Simulation summary

formula & space group & system & theory & result & expt. \\
\hline
trigonal potassium vanadium oxide (K$_3$V$_5$O$_{14}$) & P31m, no. 157 & - & r2SCAN & magnetic moment 0.00 μB/atom & - \\
cubic magnesium scandium nitride (MgSc$_7$N$_8$) & Fm$\bar{3}$m, no. 225 & spin-orbit: if heavy & r2SCAN & phonon-limited resistivity at 300 K along the best direction in r2SCAN, with any correction for spin-orbit coupling 19.71 μΩ cm; ratio of the highest to the lowest resistivity by direction in r2SCAN, with any correction for spin-orbit coupling 1.00; phonon-limited resistivity at 77 K by Ziman's formula in r2SCAN, with any correction for spin-orbit coupling 0.59 μΩ cm; rise of the phonon-limited resistivity with temperature at 300 K 0.530 % per K; Drude lifetime of the electrons at 300 K in r2SCAN, with any correction for spin-orbit coupling 35.8 fs; plasma energy in r2SCAN, with any correction for spin-orbit coupling 2.63 eV & - \\
trigonal LiBe$_2$ScTe$_2$Se$_2$ & P$\bar{3}$m1, no. 164 & temperature: 300 & Boltzmann equation in PET-MAD, on a structure that the potential relaxed and DFT didn't & mean width of the phonons, as a share of their frequency, at 300 K by the Boltzmann equation in a learned potential 8.87 % & - \\
cubic intermetallic NbPtGa & F$\bar{4}$3m, no. 216 & - & r2SCAN & volume 18.2 Å³/atom & - \\
rhombohedral BiAsTeSeS & R3m, no. 160 & - & rev-vdW-DF2 & density 6.53 g/cm³; energy above competing phases 71 meV/atom & - \\
LuSc6Se8 & P63mc & - & r2SCAN & density 5.43 g/cm³; cohesive energy 5.17 eV/atom; states at Fermi level 0.329 per eV per atom & - \\
beta-PtO$_2$ & - & - & r2SCAN+U & density 11.73 g/cm³ & PtO2 (P-3m1): density 10.2 g/cm³ \\
Rb2SiO3 & P63/m & - & HSE06 & calculated least direct gap 3.60 eV; calculated band gap with spin-orbit coupling 3.60 eV & - \\
orthorhombic hafnium oxide (HfO$_2$) & Pnma, no. 62 & - & r2SCAN0 & calculated least direct gap 7.48 eV; density 8.35 g/cm³ & HfO2 (monoclinic, P21/c): smallest direct gap 5.61 eV (powder, 300 K, diffuse reflectance); HfO2 (phase not stated): density 10.108 g/cm³ (X-ray diffraction) \\
Sc17CO6N10 & C2/m & - & r2SCAN, from the optical spectrum & plasma energy of the free electrons 4.28 eV & - \\
monoclinic zirconium aluminum silicide (Zr$_2$Al$_5$Si) & P2$_1$/m, no. 11 & - & r2SCAN & density 4.21 g/cm³; energy above competing phases 13 meV/atom; cohesive energy 4.76 eV/atom; states at Fermi level 0.21 per eV per atom & - \\
NaAu4Ga2 & P21/c & - & r2SCAN+rVV10 & volume 18.0 Å³/atom & volume 18.04 Å³/atom (293 K, diffraction) \\
monoclinic K$_2$SnSi$_3$O$_9$·H$_2$O & P2$_1$/c, no. 14 & - & r2SCAN & formation energy -2.41 eV/atom & - \\
delafossite CuRhO2 & R-3m & (01-12) surface & r2SCAN+U & ionization potential 4.92 eV & - \\
hexagonal KYHf$_3$CN$_4$ & P6$_3$mc, no. 186 & - & HSE06 & lattice thermal conductivity along a at 300 K by the Boltzmann equation in HSE06 21.37 W/(m K); lattice thermal conductivity along b at 300 K by the Boltzmann equation in HSE06 21.37 W/(m K); lattice thermal conductivity along c at 300 K by the Boltzmann equation in HSE06 3.38 W/(m K); free path beyond which half of the heat is carried at 300 K by the Boltzmann equation in HSE06 29.1 nm; mean lattice thermal conductivity with one isotope of each element at 300 K by the Boltzmann equation in HSE06 15.81 W/(m K); share of the heat-carrying phonons' scattering that is by four-phonon collisions at 300 K by the Boltzmann equation in HSE06 7.7 % & - \\
rhombohedral V$_3$ON & R$\bar{3}$, no. 148 & - & r2SCAN & bulk modulus 226 GPa & - \\
TaBO4 & I41/amd & - & r2SCAN & electronic permittivity by r2SCAN 4.78 & - \\
orthorhombic ordered Hg$_{0.5}$Cd$_{0.5}$AsP & C222, no. 21 & - & r2SCAN+rVV10 & shear modulus 23 GPa; Young's modulus 60 GPa & - \\
orthorhombic GaTeCl & Pnnm, no. 58 & (010) face & r2SCAN+rVV10 & surface energy 0.13 J/m2 & - \\
rhombohedral BiSiTe$_3$ & R$\bar{3}$, no. 148 & - & r2SCAN+rVV10 & density 6.12 g/cm³; energy above competing phases -39 meV/atom; cohesive energy 3.20 eV/atom & - \\
rhombohedral Bi$_2$Sb$_2$Te & R$\bar{3}$m, no. 166 & - & r2SCAN+rVV10 & calculated band gap 0.00 eV & - \\
K6AlO3 & P-1 & - & PBEsol & bulk modulus 7 GPa & - \\
orthorhombic AlSi$_4$C$_4$N & Pmc2$_1$, no. 26 & - & r2SCAN+rVV10 & density 3.24 g/cm³; energy above competing phases 17 meV/atom; cohesive energy 6.44 eV/atom & - \\
Li3Lu3Te2O12 & Ia-3d & - & HSE06 & calculated band gap 5.37 eV & - \\